Simulation summary

[HSE06] Ag₃ZnAl₆ in P-3m1, #164: density of states within about 0.2 eV of the Fermi level = 0.232 states/eV per atom
[HSEsol] KThCuS3 in Cmcm, neutral S vacancy (6-fold site), 36-atom cell: theoretical widest gap near the Fermi level = 1.592 eV, theoretical gap between filled and empty levels = 0.924 eV [experiment: undoped KThCuS3 (Cmcm): optical gap = 2.95 eV (at an unstated temperature, by optical spectroscopy)]
[r2SCAN] Zr5GaSn2 in I4/mcm, (101) surface, 12.2 Å film: work function = 3.56 eV
[HSE06] ZnSi₂O₅ in Cmcm, #63, (001) face, 9.7 Å thick: electron affinity = 3.62 eV
[r2SCAN+SOC] BaIrIn₂ in R3m, #160, (11-20) face, 9.3 Å thick: work function = 3.24 eV
[HSE06] Ag₂CdSiS₃Se in Cm, #8: shortest distance between two atoms = 2.135 Å
[HSE06] Sc4PtCu2Al in R-3m, Ni substituting for Cu, 1 in 8: substitution energy = -0.28 eV
[PBEsol] HfTa3V8 in P3m1, Bi substituting for Ta (next to 4 Ta and 12 V), 11.1% Bi: density of states within about 0.4 eV of the Fermi level = 1.150 states/eV per atom